Simulation summary

We ran HSE06@PBE on a sheet of PtO2 [P63mc] (4 layers) and found that its calculated band gap E_g is 2.90 eV. Experiment gives PtO2 (P-3m1) a band gap of 1.3 eV (film, optical). We ran DFT-LDA on wurtzite gallium nitride (10-10) [P63mc, #186] (11.2 Å film) and found that its calculated band gap E_g is 1.42 eV. Measurements on bulk GaN (2H, P63mc) find a band gap of 3.39 eV (300 K). We ran DFT (PBEsol) on TiNbN2 (11-20) [P-6m2, #187] (7.3 Å film) and found that its calculated band gap E_g is 0.00 eV. When rhombohedral BiAlO3 (11-20) (10.8 Å film) is calculated with DFT (PBE), the calculated band gap E_g is 2.41 eV. We ran HSE06@PBE on Ga2S2Se [Imm2, #44] and found that its calculated band gap E_g is 1.38 eV. We ran HSEsol on TaNbSb2 (100) [Imm2, #44] (9.2 Å film) and found that its calculated band gap E_g is 0.00 eV. When a (11-20) film of GaAlN2 (about 8 Å thick, with In for the outermost Al) is calculated with DFT-LDA, the calculated band gap E_g is 1.41 eV. When the (110) surface of MoRu [Pm-3m] (8.8 Å film) is calculated with r²SCAN+D3(BJ)-ATM, the calculated band gap E_g is 0.00 eV. Experimentally, bulk Mo0.5Ru0.5 (alloy) has a band gap of 0 eV (a metal, no gap). When Al [Fm-3m] is calculated with WC, the calculated band gap E_g is 0.00 eV. In experiments on it, the band gap is 0 eV (a metal, no gap). When a 2D sheet of Sn4S5Se3 [Pm, #6] (1 layer) is calculated with HSE06 hybrid DFT, the calculated band gap E_g is 1.69 eV. Experiment gives bulk SnS1.25Se0.75 (alloy, P-3m1) an optical gap of 1.71 eV (300 K, piezoreflectance). When Sb2S3 [Pnma] is calculated with r²SCAN+D3(BJ), the calculated band gap E_g is 1.35 eV. In experiments on it, the band gap is 1.78 eV (direct). We ran optB88-vdW on Sn3SiGe2C2 [Cmm2, #35] and found that its calculated band gap E_g is 0.00 eV.